First-principles data

Task: estimate the RPBE result for apatite calcium fluoride phosphate.
Answer: ΔEf -2.82 eV per atom
In experiments on it, the formation enthalpy is -13744 kJ/mol for Ca10(PO4)6F2 (apatite, 298.15 K).

Q: What does DFT (PBEsol) give for beta-lithium gallate?
A: The bulk modulus K is 90 GPa.

Task: estimate the HSE06+D3 result for PbVO3Cl (Pnma).
Answer: ΔEf -1.93 eV per atom

Q: What does LAK give for LuNi (No. 62)?
A: The lattice parameter a is 7.024 angstrom, the lattice parameter b is 4.077 angstrom and the lattice parameter c is 5.411 angstrom.

Q: What does B3LYP give for D022 VNi3 (No. 139)?
A: The site-resolved spin magnetic moment of V is 0.00 μB and the site-resolved spin magnetic moment of Ni is 0.00 μB.

Q: What does PBE+D3 give for Mg3(BO3)2 (Pnnm)?
A: The high-frequency dielectric constant is 2.90.

Q: What does DFT (LDA) give for OsGe2 (osmium digermanide) (No. 12)?
A: The volume is 15.2 A^3/atom.

Task: estimate the LAK result for HoIr2 (Fd-3m).
Answer: volume 18.1 A^3/atom
Measurements on it find a volume of 17.51 Å³/atom (diffraction).

Q: What does DFT (PBEsol) give for MoPt2-type VPt2?
A: The lattice parameter a is 2.710 angstrom, the lattice parameter b is 3.779 angstrom and the lattice parameter c is 8.305 angstrom.
As measured, it has a = 2.73, b = 3.8, c = 8.323 Å (diffraction, on the paper's own axes).

Q: What does DFT (r2SCAN) give for Pb2O3 (lead sesquioxide) (No. 14)?
A: The energy required to separate the solid into free neutral atoms is 3.90 eV per atom.

Task: estimate the SCAN result for Ti3GeC2 (P63/mmc).
Answer: ΔEf -0.96 eV per atom

Q: What does vdW-DF3-opt2 give for stolzite (lead tungstate)?
A: The theoretical energy band gap is 3.22 eV.
In the lab, it shows an optical gap of 4.3 eV (exciton peak from polarized reflectivity).

Q: What does revTPSS give for grossular (Ca3Al2Si3O12)?
A: The vL is 9.12 km/s, the transverse sound speed cT is 5.34 km/s and the Debye temperature θD is 805 K.
Experimentally, Ca3Al2Si3O12 (Ia-3d) has a longitudinal speed of sound of 9.33 km/s (from the bulk and shear moduli), a transverse speed of sound of 5.43 km/s (grossular (garnet)) and a Debye temperature of 819 K (298 K, from elastic constants).

Task: estimate the optB86b-vdW result for chalcopyrite copper iron sulfide.
Answer: lattice parameter a 5.223 angstrom and lattice parameter c 10.296 angstrom
Experimentally, it has a = 5.285, c = 10.412 Å (chalcopyrite, tetragonal α, XRD Rietveld).

Task: estimate the optB88-vdW result for cattierite (cobalt disulfide).
Answer: bulk modulus K 118 GPa
Measurements on it find a bulk modulus of 118.3 GPa (cattierite, single crystal, isothermal, linear P-V fit to 3.6 GPa, static compression).

Q: What does r²SCAN+D3 give for beta-sodium ferrite?
A: The site-resolved spin magnetic moment of Fe is 3.52 μB.
Experimentally, it has an ordered moment of 4.2 μB (β, for Fe, 290 K).

Task: estimate the vdW-DF3-opt2 result for skutterudite iridium triarsenide.
Answer: ΔEf -0.38 eV per atom

Q: What does hybrid DFT (HSE06) give for Co3O4 (Fd-3m) (remark: the highest polar mode's)?
A: The Γ-point TO mode frequency is 684 cm-1.

Task: estimate the r²SCAN+D4 result for L21 Ni2TiIn.
Answer: site-resolved spin magnetic moment of Ni 0.00 μB and site-resolved spin magnetic moment of Ti 0.00 μB

Task: estimate the rVV10 result for wurtzite cadmium sulfide (No. 186).
Answer: orientation-averaged shear modulus G 15.0 GPa, isotropic modulus of elasticity E 41.4 GPa, isotropic Poisson ratio ν 0.375, c11 76.2 GPa, c12 47.6 GPa and c13 40.7 GPa
When CdS (P63mc) is measured, the shear modulus is 15 GPa (hexagonal, polycrystal, 293 K), the Young's modulus is 45 GPa, the Poisson's ratio is 0.38 (hexagonal, 293 K, polycrystal average from single-crystal data), the C11 is 90.7 GPa, the C12 is 54 GPa (greenockite, single crystal, 298 K) and the C13 is 51 GPa.

Q: What does HSEsol give for orthorhombic tungsten ditelluride?
A: The volume is 26.2 A^3/atom.

Q: What does revTPSS give for CaB4O7 (calcium tetraborate) (No. 14)?
A: The ΔEf is -2.61 eV per atom.
In the lab, it shows a formation enthalpy of -3488 kJ/mol (298 K).

Task: estimate the HSEsol result for BaMn2P2 (No. 139).
Answer: theoretical direct band gap 1.22 eV

Task: estimate the r²SCAN+D4 result for EuBiW2O9 (No. 62).
Answer: net magnetization 0.46 μB per atom

Task: estimate the SCAN result for LaAgSb2 (No. 129).
Answer: lattice parameter a 4.394 angstrom and lattice parameter c 10.931 angstrom
In the lab, it shows a = 4.39, c = 10.84 Å (tetragonal high-temperature phase).

Task: estimate the DFT (LDA) result for hexagonal close-packed titanium.
Answer: c33 205 GPa, c44 36.6 GPa and c66 47.3 GPa
Experiment gives it a C33 of 181 GPa (α (hcp), single crystal, 298 K), a C44 of 46.7 GPa (hcp, single crystal, 298 K) and a C66 of 35.2 GPa (hexagonal, single crystal, 298 K).

Q: What does rev-vdW-DF2 give for seligmannite PbCuAsS3?
A: The ΔEf is -0.35 eV per atom.

Q: What does r²SCAN+rVV10 give for Ti4Ni2O (No. 227)?
A: The c33 is 310 GPa, the c44 is 104 GPa and the c66 is 104 GPa.

Task: estimate the DFT (PBE) result for Cd2SiO4 (Fddd).
Answer: lattice parameter a 6.106 angstrom, lattice parameter b 10.017 angstrom and lattice parameter c 11.934 angstrom
Experimentally, it has a = 6.011 Å (single crystal, single-crystal X-ray diffraction, on the paper's own axes).

Task: estimate the r²SCAN+U result for normal spinel zinc ferrite.
Answer: ΔEf -1.71 eV per atom
Experiment gives it a formation enthalpy of -1179.1 kJ/mol (cubic, 298 K).

Task: estimate the rev-vdW-DF2 result for rock-salt EuTe (Fm-3m).
Answer: vL 3.22 km/s, transverse sound speed cT 1.93 km/s and Debye temperature θD 189 K
In the lab, EuTe (Fm-3m) shows a Debye temperature of 134 K (NaCl type, 298 K, diffraction, X-ray Debye-Waller factors).

Task: estimate the r²SCAN+D4 result for Na2In2GeS6 (No. 9).
Answer: theoretical energy band gap 2.77 eV
Experimentally, Na2In2GeS6 (Cc) has a band gap of 3.17 eV (powder, 298 K, UV-vis diffuse reflectance).